DFT results

| Formula | Space group | experiment | Theory | Result |
|---|---|---|---|---|
| KF (potassium fluoride) | Pm-3m | KF (Fm-3m): volume 19.11 Å³/atom (diffraction) | DFT-r2SCAN | average volume per atom 16.2 Å^3/atom |
| MoCl3 | Pmmn | MoCl3 (monoclinic): density 3.74 g/cm³ (298 K) | DFT-r2SCAN | mass per unit volume 3.14 g/cm^3; energy above the convex hull of competing phases -75 meV atom⁻¹; cohesive energy 3.59 eV/atom |
| VO (vanadium oxide) | Pmmn | VO (face-centred cubic, Fm-3m): formation enthalpy -431.8 kJ/mol (298 K) | DFT-HSE06 | heat of formation -2.48 eV/atom |
| Na2BaO2 (sodium barium oxide) | C2/c | - | DFT-HSE06 | calculated energy band gap 3.23 eV |
| LiLa3As2Te3 | P6_3/mcm | - | DFT-PBE | heat of formation -1.33 eV/atom |
| LiAsO3 | Fddd | - | DFT-r2SCAN | magnetization M 0.00 Bohr magnetons per atom |
| YRhSi (yttrium rhodium silicide) | P4/nmm | - | DFT-r2SCAN | mass per unit volume 6.48 g/cm^3; energy above the convex hull of competing phases 43 meV atom⁻¹; cohesive energy 5.81 eV/atom; Fermi-level density of states 0.42 per eV per atom |
| AgRuF8 | C2 | - | DFT-PBE | heat of formation -1.40 eV/atom |
| UOF4 | R3m | - | DFT-HSE06 | calculated energy band gap 4.78 eV |
| paraelectric LiNbO3 | R-3c | volume 10.29 Å³/atom (diffraction) | DFT-HSE06 | average volume per atom 10.5 Å^3/atom |
| KTlCl4 (potassium thallium chloride) | P2_1/c | - | DFT-HSE06 | calculated min. direct gap 3.08 eV |
| Cr2VO6 (chromium vanadium oxide) | P4_2/mnm | - | r²SCAN+U | largest atomic magnetic moment 2.09 μ_B; magnetization 0.67 T; magnitude of the spin polarization at the Fermi level 100 %; lowest energy among non-FM spin configurations, referenced to FM 25 meV per magnetic atom |
| Mn2Ge3O8 | R-3m | - | DFT-HSE06 | calculated energy band gap 3.05 eV |
| TlSnSbSe3 | P6_3 | - | r²SCAN+rVV10 | Debye average elastic wave velocity (vm) 1.40 km/s; maximum speed of sound in any direction 2.71 km/s; lowest elastic wave velocity along any direction 1.13 km/s; longitudinal acoustic impedance of the polycrystalline aggregate 15.5 MRayl; minimum lattice thermal conductivity at 300 K (Cahill model) 0.28 W m⁻¹ K⁻¹ |
| KTiVO5 (potassium titanium vanadium oxide) | Pmn2_1 | - | r²SCAN+rVV10 | magnetization M 0.00 Bohr magnetons per atom |
| ScFeC (scandium iron carbide) | P4_2/mmc | - | DFT-r2SCAN | mass per unit volume 4.62 g/cm^3; energy above the convex hull of competing phases 110 meV atom⁻¹; cohesive energy 5.73 eV/atom; Fermi-level density of states 0.47 per eV per atom |